Simulation summary

BaMgF<sub>4</sub> (barium magnesium fluoride) in #36 / B3LYP / static relative permittivity 12.1; vs experimental value: BaMgF4 (Cmc21): static permittivity = 10 (film)
mullite-type BiMn<sub>2</sub>O<sub>5</sub> / revPBE+D3 (remark: D3 may have made this false) / static relative permittivity 29.3
BaTm2CuO5 in Pnma / DFT-LDA / static relative permittivity 20.6; vs experimental value: static permittivity = 12.8 (ceramic, at 9.77 GHz)
Bi2O2Se in I4/mmm / HSEsol / static relative permittivity 203.0; vs experimental value: static permittivity = 500 (single crystal, in the basal plane, infrared reflectivity fit)
rock-salt potassium chloride in #225 / r²SCAN+D3 / static relative permittivity 4.5; vs experimental value: static permittivity = 4.8 (293 K, 1 MHz to 10 GHz)
HoFeO<sub>3</sub> (holmium orthoferrite) in #62 / PBE0 / static relative permittivity 25.6
kyawthuite (bismuth antimonate) / revPBE+D3 / static relative permittivity 23.5; vs experimental value: static permittivity = 19.3 (powder, microwave dielectric measurement)
brucite magnesium hydroxide in #164 / DFT (PBEsol) / static relative permittivity 8.2; vs experimental value: static permittivity = 7 (powder)